DFT results

Q: What does DFT (r2SCAN) give for cubic perovskite ThBaO3?
A: The m*_DOS,e is 0.95 mₑ, the hole DOS mass is 3.33 mₑ, the smallest vertical gap to the next band up among states near the conduction band edge is 0.00 eV, the m*_e along the lightest axis is 0.62 mₑ, the largest principal value of the conduction-band effective mass tensor is 0.62 mₑ and the magnitude of the exchange splitting of the conduction band edge is 0.00 eV.

Task: estimate the DFT (r2SCAN) result for InMg16Ra2 in R3m.
Answer: ρ_calc 3.09 g/cm³, energy relative to competing phases 19 meV atom⁻¹, cohesion energy 1.79 eV per atom and DOS at E_F 0.47 per eV per atom

Task: estimate the revTPSS result for Co2CaAs2 in I4/mmm.
Answer: E_f -0.60 eV per atom

Task: estimate the r²SCAN+U result for Mn4Y4Ca4Ba5O21 in I4/m.
Answer: largest atomic magnetic moment 3.19 μ_B, magnetization 0.00 T and E(lowest non-FM order) − E(FM) -7.3 meV per magnetic atom

Task: estimate the DFT (r2SCAN) result for BeCd3S4 in Pmn21.
Answer: ρ_calc 4.46 g/cm³ and cohesion energy 3.24 eV per atom

Q: What does DFT (r2SCAN) give for ZrYO3 in C2?
A: The E_f is -3.57 eV per atom.

Task: estimate the r²SCAN+U result for ordered Zr0.125Ti0.875V2O4 in I-42m.
Answer: largest atomic magnetic moment 2.14 μ_B, magnetization 0.00 T and E(lowest non-FM order) − E(FM) -207 meV per magnetic atom

Q: What does DFT (r2SCAN) give for the Ni4CaB (0001) surface in P6/mmm (NM calculation)?
A: The surface energy is 1.91 J m⁻².

Q: What does DFT (r2SCAN) give for Zr3N2 in Immm?
A: The ρ_calc is 6.84 g/cm³, the energy relative to competing phases is 9 meV atom⁻¹, the cohesion energy is 6.93 eV per atom and the DOS at E_F is 0.39 per eV per atom.

Task: estimate the DFT (r2SCAN) result for CoPrC2 in Cc.
Answer: volume per atom 13.2 A^3/atom

Task: estimate the hybrid DFT (HSE06) result for BaK4I6 in R-3c.
Answer: calculated VBM–CBM gap 4.65 eV

Task: estimate the r²SCAN+U result for VFeO4 in C2/m.
Answer: calculated smallest direct band-gap energy E_g,dir 2.35 eV
Experimentally, VFeO4 (P-1) has an optical gap of 2.1 eV.

Task: estimate the DFT (r2SCAN) result for the Sc2YO4 (001) surface in Pm.
Answer: E_ad (intact H2, r2SCAN) -0.19 eV

Q: What does r²SCAN+rVV10 give for RhAg24P7Te32 in P1?
A: The modulus of rigidity (G) is 12 GPa and the E is 31 GPa.

Q: What does DFT (r2SCAN) give for the AlB2-type MnB2 (10-11) surface in P6/mmm?
A: The E_ad (intact H2O, r2SCAN) is -0.28 eV.

Q: What does optB86b-vdW give for Pt2Na2Ge in P-3m1?
A: The volume per atom is 19.9 A^3/atom.

Task: estimate the DFT (r2SCAN) result for a neutral N vacancy (VN) in Ti2ScN2 in R-3m.
Answer: vacancy-induced change in total magnetic moment 0.00 μ_B

Q: What does DFT (r2SCAN) give for the SrBa2TeO6 (01-12) surface in R-3 (remark: from the mean of two faces 0.7 eV apart; about 1.2 eV less on a face of like energy)?
A: The electron affinity E_ea calculated with a semilocal XC functional is 0.59 eV and the depth of the valence band maximum below the vacuum level in semilocal DFT is 4.85 eV.

Task: estimate the r²SCAN+rVV10 result for NaTc12Br25 in P-1.
Answer: volume per atom 28.4 A^3/atom
Experimentally, it has a volume of 28.01 Å³/atom (100 K, diffraction).

Q: What does DFT (r2SCAN) give for Ga2Mn2Ge in C2/m?
A: The volume per atom is 15.8 A^3/atom.

Q: What does r²SCAN+rVV10 give for SnCdNa2S4 in I-4?
A: The volume per atom is 25.8 A^3/atom.

Task: estimate the DFT (r2SCAN) result for a single beryllium impurity atom in Mo2Ti2C3 in C2/m.
Answer: E_sol(Be_C) 1.87 eV, ΔH_sol(Be on C site) at saturation 2.37 eV and misfit volume of substitutional beryllium on the carbon sublattice 3.8 Å^3

Q: What does DFT (r2SCAN) give for HfAg3Te4 in P-43m?
A: The calculated VBM–CBM gap is 0.00 eV.

Q: What does r²SCAN+rVV10 give for the Al2HfGe (001) surface in I-4m2?
A: The surface energy is 1.67 J m⁻².

Q: What does r²SCAN+rVV10, against HSE06's band edges give for Sb on Te's site in KNaTe in Pnma?
A: The deepest defect level measured from the nearest band edge is 1.43 eV, the donor depth below E_c is 2.49 eV and the dopant acceptor level above the VBM is 1.47 eV.

Q: What does DFT (r2SCAN) give for the Ga3Ni2La (10-10) surface in P6/mmm (NM calculation)?
A: The surface energy is 1.12 J m⁻².

Q: What does DFT (PBEsol) give for La3MgN in Pm-3m?
A: The ρ_calc is 5.69 g/cm³, the energy relative to competing phases is -27 meV atom⁻¹ and the DOS at E_F is 0.91 per eV per atom.

Task: estimate the DFT (r2SCAN) result for the InHg5Sm3 (10-10) surface in P63/mcm (remark: on (10−10), next to Sm).
Answer: E_a(H2(g) dissociative adsorption, r2SCAN) 0.088 eV

Task: estimate the DFT (r2SCAN) result for Nb7RuLi24O32 in R3m.
Answer: bulk modulus B 104 GPa

Task: estimate the DFT (r2SCAN) result for Ni4La2GeP3 in P4mm.
Answer: ρ_calc 7.07 g/cm³, energy relative to competing phases 35 meV atom⁻¹, cohesion energy 5.02 eV per atom and DOS at E_F 0.46 per eV per atom

Task: estimate the DFT (r2SCAN) result for AgZr4N2 in Cmcm.
Answer: volume per atom 16.1 A^3/atom

Q: What does hybrid DFT (HSE06) give for Mo2Mg4O9 in P-3c1?
A: The E_f is -2.35 eV per atom.